Formula  Space group  System  Method  Remark  Volume per atom [Å3/atom]  experiment
GaSc2AlB2N6  Cm  +1% uniaxial strain along [100]  PET-MAD-S 1.6 (machine-learned potential)  -  10.3  -
ZrWPBr  Pmm2, No. 25  -  DFT (PBE)  -  24.8  -
Ga2NP  P3m1, No. 156  -  SevenNet-l3i5 (machine-learned potential)  -  16.3  -
TiVSi4  F222  at 6 GPa  MACE-MPA-0 (machine-learned potential)  -  12.8  -
W4Se7Te  P3m1, No. 156  +3% equibiaxial strain in (0001)  PET-MAD-S 1.6+D3(BJ) (machine-learned potential)  -  22.4  -
CdI2-type MgBr2  P-3m1  +0.5% biaxial strain in the (0001) plane  PBE+D3(BJ)  -  26.5  -
Ti2Nb2MoN5  Cm, No. 8  -  DFT (PBEsol)  -  9.9  -
Sn4S3Se5  P3m1, No. 156  -  PBE+D3(BJ)  -  23.1  -
t-elemental selenium  -  +3% uniaxial deformation along [11-20]  PET-MAD-S 1.6+D3(BJ) (machine-learned potential)  doubtful: it relaxed to a cell whose proportions differ from the given one's by over 8%  27.8  unstrained Se (P3121): volume 26.10 Å³/atom (diffraction)
MgZn4O5  P3m1, No. 156  +2% uniaxial deformation along [1-100]  PET-OMat-S (machine-learned potential)  -  12.5  -
trimagnesium diarsenide  Pn-3m, No. 224  -  DFT (PBE)  -  24.1  volume 22.70 Å³/atom (diffraction)
FePSe3  R-3, No. 148  -1.5% equibiaxial strain in (0001)  PBE+D3(BJ)  doubtful  18.6  unstrained FePSe3 (R3): volume 22.43 Å³/atom (diffraction)
TiCoCu2  P4mm, No. 99  -  EAM (force field)  doubtful: it relaxed to a cell whose proportions differ from the given one's by over 8%  13.2  -
TaNbV2O10  Pm  -  DFT (PBEsol)  -  12.9  -
carborundum  Cc, No. 9  -  GFN1-xTB (tight binding)  -  11.5  SiC (R3m): volume 10.33 Å³/atom (diffraction)
Sn4Se3S  Pm-3m  -  DFT (PBE)  -  27.0  -
orthorhombic zinc germanium dinitride  -  -1.2% equibiaxial strain in (001)  DFT (PBE)  -  11.5  unstrained ZnGeN2 (Pna21): volume 11.40 Å³/atom (diffraction)
gamma-molybdenum monocarbide  -  -  DFT (PBE)  -  10.4  -
Ag2Cu3InSn2  Pm  at 3 GPa  DFT (PBE)  -  18.0  -
Pd4Cu5Sn3  P3m1, No. 156  -  DFT (PBEsol)  -  14.8  -
HfTaC2  R-3m  -  DFT (PBE)  -  11.9  -
Ga3N2Sb  P3m1, No. 156  +2.25% equibiaxial strain in (0001)  r2SCAN+rVV10  -  17.0  -
SnSi2CGe2  Imm2, No. 44  -  DFT (PBE)  -  19.9  -
Sc2Ge2Te5  P-3m1, No. 164  -  rev-vdW-DF2  -  28.5  -
Al4P3As  Amm2, No. 38  -2.4% equibiaxial strain in (001)  GFN1-xTB (tight binding)  -  20.9  -
γ′-TaCo3  -  -  DFT (PBEsol)  -  11.5  volume 12.36 Å³/atom (diffraction)
PtNi3SiGe3  Pm, No. 6  -3.6% equibiaxial strain in (001)  PET-OMat-S (machine-learned potential)  -  13.8  -
Mn2SbO6  P42/mnm  -  PBE+U  -  11.0  -
Hf2CO  R-3m, No. 166  -  DFT (PBEsol)  -  11.9  -
Sn6SSe3Te2  C2/m, No. 12  -1.2% equibiaxial strain in (001)  r2SCAN meta-GGA  -  28.1  -
MnFeNi2  I-4m2, No. 119  +1.5% uniaxial deformation along [100]  PET-OMat-S (machine-learned potential)  not the ground state  11.1  -
HfZr2N3  P-3m1, No. 164  +1% uniaxial deformation along [11-20]  DFT (PBE)  -  12.1  -